[HISS] LaScO3 (lanthanum scandium oxide) in R-3: V/N = 14.3 A^3/atom; vs measured: LaScO3 (Pnma): volume = 13.31 Å³/atom (diffraction)
[HISS] Ni3Sb (nickel antimonide) in Pm-3m: DOS near EF (about ±0.2 eV) = 0.569 states/eV per atom, Fermi velocity averaged over the Fermi surface = 4.700 10⁵ m/s
[PBEsol] ScInAlN3 (scandium indium aluminum nitride) in P3m1, -1% biaxial strain in the (0001) plane: E_strained − E_unstrained = 3.443 meV per atom, half-trace of the in-plane stress tensor (compression negative) = -5.151 GPa
[PET-OMat-S (machine-learned potential)] LiNiO2 (lithium nickel oxide) in P21/c: V/N = 8.6 A^3/atom
[r2SCAN] CuGaCl4 (copper gallium chloride) in I-4, -1% biaxial strain in the (001) plane: (001) out-of-plane strain = 0.909 %
[PBEsol] Ba3SrSn8 in Pmn21: mean separation ⟨d⟩ between strontium and its 9 closest neighbors = 3.503 angstrom
[r2SCAN] ZrMo5 in Cmmm: dimensionless electron–phonon coupling λel-ph = 0.249, mean free path of electrons at 300 K = 15.90 nm
[r2SCAN] BaMg2As2O8 in R-3, at 4.5 GPa (remark: without LO-TO splitting): highest-frequency Γ mode without LO–TO splitting = 923 cm-1
[vdW-DF2] TaP (tantalum phosphide) in I41md, +1.6% biaxial strain in the (001) plane, other dimensions held: lowest optical phonon frequency at Γ (imaginary shown as negative) = 118.9 cm-1
[SevenNet-0 (machine-learned potential)] InGaAlVAs4 in Pm, +2.4% uniaxial strain along [100], other dimensions held: E_strained − E_unstrained = 3.540 meV per atom, uniaxial stress σ (positive in tension) = 1.866 GPa
[HSE06] MgCa3O4 in P-43m, on the lattice of MgCd3O4: lowest optical phonon frequency at Γ (imaginary shown as negative) = 154.3 cm-1
[r²SCAN+D3(BJ)] Ag2ZrCl6 (silver zirconium chloride) in R-3, -2% biaxial strain in the (0001) plane: V/N = 23.9 A^3/atom
[HSE06+BSE] LuCoH6 in R-3m (remark: doubtful): ground-state direct-exciton binding energy = 0.484 eV
[HSE06+D3] HfRuIBr5 in Cm: density = 5.240 g/cm3, mean nearest-neighbour distance = 2.565 angstrom, lattice constant a = 7.060 angstrom, cell length b = 11.81 angstrom, c-axis lattice parameter = 6.125 angstrom, conventional unit cell angle β = 91.12 °
[PBEsol] CaZnGe in Cmcm: DOS near EF (about ±0.4 eV) = 0.244 states/eV per atom, highest Gamma-point phonon wavenumber of the calculated cell = 239.5 cm-1
[PBEsol] Ni3SbSn2 in P6/mmm: ΔEf = -0.23 eV per atom
[HSE06] NbRuSi2 in P4/nmm: DOS near EF (about ±0.2 eV) = 0.469 states/eV per atom, modulus of rigidity (Hill average) = 98.47 GPa, Hill-averaged Young's modulus = 247.7 GPa, second-order elastic constant C11 = 269.1 GPa, second-order elastic constant C12 = 133.3 GPa, second-order elastic constant C13 = 105.7 GPa
[BLYP] ZrRuN (zirconium ruthenium nitride) in P4/nmm: DOS near EF (about ±0.2 eV) = 0.796 states/eV per atom
[PBEsol] intermetallic CaPdGa2Sn in I4mm: V/N = 20.8 A^3/atom
[MACE-MPA-0 (machine-learned potential)] TiNbAl in Imm2 (remark: without LO-TO splitting): highest-frequency Γ mode without LO–TO splitting = 305 cm-1
[r²SCAN+rVV10] intermetallic MnGa4 in Im-3m, +1% biaxial strain in the (001) plane: net spin moment = 0.00 μB/atom
[r2SCAN] intermetallic VMo in Pm-3m: lattice constant a = 3.060 angstrom, density = 8.514 g/cm3, mean nearest-neighbour distance = 2.650 angstrom
[r²SCAN+SOC] VW3CN3 in Amm2: ΔEf = -0.49 eV per atom
[PBEsol] Cd4TaNbN6 (cadmium tantalum niobium nitride) in C2 (remark: without LO-TO splitting): highest-frequency Γ mode without LO–TO splitting = 759 cm-1
[PET-MAD-S 1.6 (machine-learned potential)] LaLuNSeF in C2/m: ΔEf = -2.61 eV per atom
[MACE-MPA-0 (machine-learned potential)] Y4O (yttrium oxide) in Pm-3m: V/N = 24.8 A^3/atom
[PBEsol] intermetallic LaCuAuAg in R3m: lowest optical phonon frequency at Γ (imaginary shown as negative) = 69.76 cm-1, ab-plane electron-phonon resistivity at 300 K = 24.23 μΩ cm, phonon-limited resistivity along the c axis at 300 K = 56.48 μΩ cm, dimensionless electron–phonon coupling λel-ph = 0.434, mean free path of electrons at 300 K = 5.266 nm
[r2SCAN] La2PdSi3 (lanthanum palladium silicide) in Pmm2, +3% biaxial strain in the (001) plane, other dimensions held (remark: without LO-TO splitting): highest-frequency Γ mode without LO–TO splitting = 371 cm-1
[PET-MAD-S 1.6+D3(BJ) (machine-learned potential)] PdPbF6 (palladium lead fluoride) in R-3, -2% biaxial strain in the (0001) plane: V/N = 14.7 A^3/atom
[rMS-RPBEl] intermetallic W3Cr in Pm-3n (remark: doubtful): DOS near EF (about ±0.2 eV) = 0.398 states/eV per atom
[PBEsol] intermetallic BaNiLiGa in R3m: lowest optical phonon frequency at Γ (imaginary shown as negative) = 45.55 cm-1
[PET-OMat-S (machine-learned potential)] ordered Ge0.4375Si0.5625 in P3m1: κl,avg (300 K) = 53.19 W/mK, κ_lat ⊥ c at 300 K = 63.08 W/mK, lattice contribution to the c-axis thermal conductivity at 300 K = 33.41 W/mK, isotopically pure lattice thermal conductivity κ_pure at 300 K, averaged over x, y and z = 60.79 W/mK